rev-vdW-DF2 run on potassium lead chloride (KPb2Cl5) [P2_1/c, monoclinic] (remark: it relaxed far from the starting structure) finished: volume = 27.3 Å³/atom; vs experimental value: volume = 27.44 Å³/atom (diffraction)
SCAN run on Pd2MnSn [Fm-3m] finished: volume = 16.1 Å³/atom; vs experimental value: volume = 16.25 Å³/atom (diffraction)
r2SCAN run on pyrochlore La2Hf2O7 [Fd-3m] finished: highest phonon at Γ with LO-TO splitting = 763 cm⁻¹
PBEsol run on Heusler Ni2VSn [Fm-3m, cubic] finished: formation energy = -0.15 eV/atom
PBE run on LaOs4Sb12 [Im-3] finished: formation energy = -0.18 eV/atom
r2SCAN run on C15 HfV2 [Fd-3m] finished: formation energy = 0.03 eV/atom
LAK run on MoSi2-type OsAl2 finished: formation energy = -0.68 eV/atom
MS2 run on Pb4Ga4GeS12 [P-421c] finished: formation energy = -0.63 eV/atom